{"compound": "tetragonal ZrGa₄", "space_group": "P4/mmm, tetragonal", "system": "without spin polarization", "method": "DFT (PBE)", "shear modulus [GPa]": 33, "Young's modulus [GPa]": 88}
{"compound": "double perovskite LiBa₂ReO₆", "method": "r2SCAN meta-GGA", "shear modulus [GPa]": 48.9, "Young's modulus [GPa]": 125}
{"compound": "tetragonal Ca₂Cu₂In", "space_group": "P4/mbm, tetragonal", "method": "r2SCAN meta-GGA", "shear modulus [GPa]": 20, "Young's modulus [GPa]": 54}
{"compound": "cubic Ti₃RuH₈", "space_group": "Pm3̄m, cubic", "method": "r2SCAN meta-GGA", "shear modulus [GPa]": 68, "Young's modulus [GPa]": 179}
{"compound": "monoclinic Mn₅Ni₃As₄", "space_group": "Pm, monoclinic", "method": "r2SCAN meta-GGA", "shear modulus [GPa]": 40, "Young's modulus [GPa]": 105}
{"compound": "rhombohedral ZnCrF₆", "space_group": "R3̄, rhombohedral", "method": "r2SCAN meta-GGA", "shear modulus [GPa]": 30, "Young's modulus [GPa]": 70}
{"compound": "V5Si3B", "space_group": "P63/mcm", "method": "DFT (PBE)", "shear modulus [GPa]": 143, "Young's modulus [GPa]": 348}
{"compound": "tetragonal Li₇PH₄", "space_group": "I4/mmm, tetragonal", "method": "r2SCAN meta-GGA", "shear modulus [GPa]": 35, "Young's modulus [GPa]": 78}
{"compound": "CsKSn2F6", "space_group": "Fm-3m", "method": "r2SCAN meta-GGA", "shear modulus [GPa]": 16, "Young's modulus [GPa]": 43}
{"compound": "orthorhombic MgSiN2", "space_group": "Pna21", "method": "r2SCAN meta-GGA", "shear modulus [GPa]": 114, "Young's modulus [GPa]": 284, "experimental value": "shear modulus 113 GPa (powder), Young's modulus 281 GPa (powder)"}
{"compound": "hexagonal MoIr₃", "space_group": "P6₃/mmc, hexagonal", "method": "DFT (PBE)", "shear modulus [GPa]": 192, "Young's modulus [GPa]": 485}
{"compound": "cubic LiRuIn₂", "space_group": "Fm3̄m, cubic", "method": "r2SCAN meta-GGA", "shear modulus [GPa]": 45, "Young's modulus [GPa]": 119}
{"compound": "tetragonal NaSr₂Zn₂N₃", "space_group": "I4/mmm, tetragonal", "method": "r2SCAN meta-GGA", "shear modulus [GPa]": 31, "Young's modulus [GPa]": 80}
{"compound": "hexagonal Re₃IrN", "space_group": "P6₃mc, hexagonal", "method": "r2SCAN meta-GGA", "shear modulus [GPa]": 209, "Young's modulus [GPa]": 535}
{"compound": "tetragonal BaNiC₂", "space_group": "I4̄m2, tetragonal", "method": "r2SCAN meta-GGA", "shear modulus [GPa]": 21, "Young's modulus [GPa]": 57}
{"compound": "cubic LuZn₂", "space_group": "Fd3̄m, cubic", "method": "r2SCAN meta-GGA", "shear modulus [GPa]": 48.7, "Young's modulus [GPa]": 122}
{"compound": "rhombohedral W₇Co₆", "space_group": "R3̄m, rhombohedral", "method": "DFT (PBE)", "shear modulus [GPa]": 118, "Young's modulus [GPa]": 313}
{"compound": "hexagonal LuNiIn", "space_group": "P6̄2m, hexagonal", "method": "r2SCAN meta-GGA", "shear modulus [GPa]": 33, "Young's modulus [GPa]": 90}
{"compound": "rhombohedral TlLuTe₂", "space_group": "R3̄m, rhombohedral", "method": "r2SCAN meta-GGA", "shear modulus [GPa]": 21.8, "Young's modulus [GPa]": 54}
{"compound": "ZnMoN2", "space_group": "P63mc", "method": "r2SCAN meta-GGA", "shear modulus [GPa]": 112, "Young's modulus [GPa]": 293}
{"compound": "L12 CrNi₃", "method": "r2SCAN meta-GGA", "shear modulus [GPa]": 92, "Young's modulus [GPa]": 238}
{"compound": "cubic Sc₃Tl", "space_group": "Pm3̄m, cubic", "method": "r2SCAN meta-GGA", "shear modulus [GPa]": 42.3, "Young's modulus [GPa]": 105}
{"compound": "rhombohedral CaPb(CO₃)₂", "space_group": "R3̄, rhombohedral", "method": "r²SCAN+rVV10", "shear modulus [GPa]": 26, "Young's modulus [GPa]": 70}
{"compound": "L12 ScPd₃", "space_group": "Pm3̄m, cubic", "method": "r2SCAN meta-GGA", "shear modulus [GPa]": 58, "Young's modulus [GPa]": 155}
{"compound": "orthorhombic TiBeB", "space_group": "Cmcm, orthorhombic", "method": "DFT (PBE)", "shear modulus [GPa]": 31, "Young's modulus [GPa]": 86}
{"compound": "tetragonal LuZrCN", "space_group": "P4/mmm, tetragonal", "method": "r2SCAN meta-GGA", "shear modulus [GPa]": 167, "Young's modulus [GPa]": 394}
{"compound": "rhombohedral BiIn₂Te₂", "space_group": "R3̄m, rhombohedral", "method": "r²SCAN+rVV10", "shear modulus [GPa]": 12, "Young's modulus [GPa]": 31}
{"compound": "YAu2Si2", "space_group": "I4/mmm", "method": "r2SCAN meta-GGA", "shear modulus [GPa]": 49, "Young's modulus [GPa]": 130}
{"compound": "cubic CaF₂", "method": "r2SCAN meta-GGA", "shear modulus [GPa]": 44, "Young's modulus [GPa]": 114, "experimental value": "shear modulus 42.7 GPa, Young's modulus 108 GPa (cubic, polycrystal, 293 K)"}
{"compound": "rhombohedral RbPt₂S₃", "space_group": "R3̄m, rhombohedral", "method": "r2SCAN meta-GGA", "shear modulus [GPa]": 16.9, "Young's modulus [GPa]": 44}
{"compound": "tetragonal NaCu₂VO₄", "space_group": "I4̄2m, tetragonal", "system": "without spin polarization", "method": "r2SCAN meta-GGA", "shear modulus [GPa]": 23, "Young's modulus [GPa]": 65}
{"compound": "orthorhombic YNiIn₂", "space_group": "Cmcm, orthorhombic", "method": "r2SCAN meta-GGA", "shear modulus [GPa]": 46, "Young's modulus [GPa]": 119}